First-principles data

PBEsol gives Ba₄SbICl₄ (Cm) (under uniaxial strain of +1% in the [010] direction) a lowest optical phonon at the zone centre (negative if imaginary) of 38.20 cm⁻¹, a mean electronic relative permittivity of 4.349 and a long-wavelength refractive index (mean over directions) of 2.085.
HSE06 gives LuGa2AlO6 (R-3) a volume of 10.8 Å³ per atom.
r2SCAN+SOC predicts that SnGe (P63mc) has a volume of 28.7 Å³ per atom.
HSE12s predicts that the sodium thallium telluride NaTlTe₂ (P-4m2) (using the NaInTe₂ cell parameters) has a calculated smallest direct gap of 0.775 eV.
LDA gives the copper zinc indium selenide CuZnInSe₃ (Cm) a shear modulus (Hill average) of 26.28 GPa, a Young's modulus (Hill average) of 69.94 GPa, a Poisson's ratio (Hill average) of 0.330, a longitudinal speed of sound in a polycrystal of 4.238 km/s, a transverse speed of sound in a polycrystal of 2.133 km/s and an elastic Debye temperature of 250.3 K. Experimentally, CuZnInSe3 (alloy, F-43m) has a Debye temperature of 223 K (calorimetric, fit of Cp/T against T² below 6 K).
PBEsol gives the Sc-Pt-Pd compound ScPt₂Pd (P4/mmm) a volume of 15.4 Å³ per atom.
HSE06 gives V4Ni (C2/m) (-1.5% biaxial strain in the (001) plane) a volume of 12.2 Å³ per atom.
r2SCAN+D3(BJ) gives YHSeS (Pm) a volume of 22.8 Å³ per atom.
MACE-MPA-0 (machine-learned potential) predicts that the Ti-Mo-Ir compound Ti₃MoIr₂ (Cmmm) (biaxial ε_∥ = +1%, (001) plane) has a volume of 15.3 Å³ per atom.
MS-B86bl gives the Y-Sc-In-Al compound YScInAl (P4mm) a density of states within about 0.2 eV of the Fermi level of 0.494 states/eV per atom and a mean Fermi velocity of 3.757 10⁵ m/s.
LDA predicts that the Ni-Ga-Zn compound Ni₃Ga₂Zn (P-3m1) has a volume of 11.4 Å³ per atom.
PBEsol predicts that Cr₃VCN (Imm2) has an elastic Debye temperature of 703.9 K.
PET-OMat-S (machine-learned potential) gives Cd3Hg2Se5 (R3m) (-0.5% biaxial strain in the (10-10) plane) a volume of 30.1 Å³ per atom.
MACE-MPA-0 (machine-learned potential) gives TaNb3As2P2 (Cm) (-3.6% biaxial strain in the (001) plane, other dimensions held) a lowest optical phonon at the zone centre (negative if imaginary) of 121.8 cm⁻¹.
r2SCAN gives Mg₄SSeTe₂ (R3m) a hole mass (harmonic mean over directions) of 0.544 m_e.
PBEsol predicts that Y2O2Te (I4/mmm) (at 2.5 GPa) has a calculated smallest direct gap of 2.260 eV.
r2SCAN gives the Nb-Mn-In compound NbMn₄In (F-43m) (remark: without LO-TO splitting) a top optical phonon of 390 cm⁻¹.
MACE-MPA-0 (machine-learned potential) predicts that the Ba-Zn-In compound BaZnIn₃ (I-4m2) has a volume of 28.8 Å³ per atom.
LDA predicts that vacancy-ordered double perovskite Cs₂HfI₆ has a lowest optical phonon at the zone centre (negative if imaginary) of 15.92 cm⁻¹.
PBE0 predicts that CsLaTe₂O₈ (P-3m1) has a calculated smallest direct gap of 5.572 eV.
HSE06 gives SnGe3S8 (P1) (remark: doubtful: it includes the strain energy of another functional's geometry) an energy of mixing from SnS2 and GeS2 in the Pna21 structure of -0.997 meV/atom.
r2SCAN predicts that Cs₂Al₂As₂S (C2/m) (P = 4 GPa) has a volume of 26.6 Å³ per atom.
PET-OMat-S (machine-learned potential) predicts that the tungsten molybdenum carbide W₃MoC₄ (P-6m2) (remark: without LO-TO splitting) has a top optical phonon of 749 cm⁻¹.
MS1 gives Sr2MnO2Cl2 (I4/mmm) (+0.8% uniaxial strain along [001]) (remark: doubtful: the gap is so narrow that the bands may be crossed or inverted) a calculated band gap of 0.03 eV.
PBEsol gives MgZn₅S₃Se₃ (P3m1) (biaxial ε_∥ = +1.2%, (0001) plane) a static permittivity of 9.4.
r2SCAN predicts that Na₃H₂At (I4/mmm) (biaxial ε_∥ = +2%, (001) plane) has a lattice constant a of 4.675 Å, a lattice constant c of 11.98 Å, a density of 3.564 g/cm³, a mean distance to the nearest neighbour of 2.512 Å, a shortest distance from At to its first shell of neighbours of 3.306 Å and a longest distance from At to its first shell of neighbours of 3.306 Å.
HSEsol predicts that KAg₂PTe₄ (I-42m) has a calculated smallest direct gap of 0.707 eV.
HSE06 gives Ag₂CuSiTe₄ (I-42m) (under uniaxial strain of +1% in the [001] direction) a calculated band gap of 0.00 eV.
PET-OMAD-S (machine-learned potential) gives TiV2Ga3 (Cmmm) (+2.4% uniaxial strain along [010], other dimensions held) (remark: without LO-TO splitting) a top optical phonon of 297 cm⁻¹.
PBEsol gives the niobium rhodium germanide NbRhGe (F-43m) (under uniaxial strain of +1% in the [110] direction) (remark: without LO-TO splitting) a top optical phonon of 248 cm⁻¹.
MACE-MPA-0 (machine-learned potential) gives MgHfGa6 (P4/mmm) a lowest optical phonon at the zone centre (negative if imaginary) of 62.55 cm⁻¹.
mBEEF predicts that TiMo₃C₂N₂ (P-3m1) has a density of states within about 0.2 eV of the Fermi level of 0.421 states/eV per atom.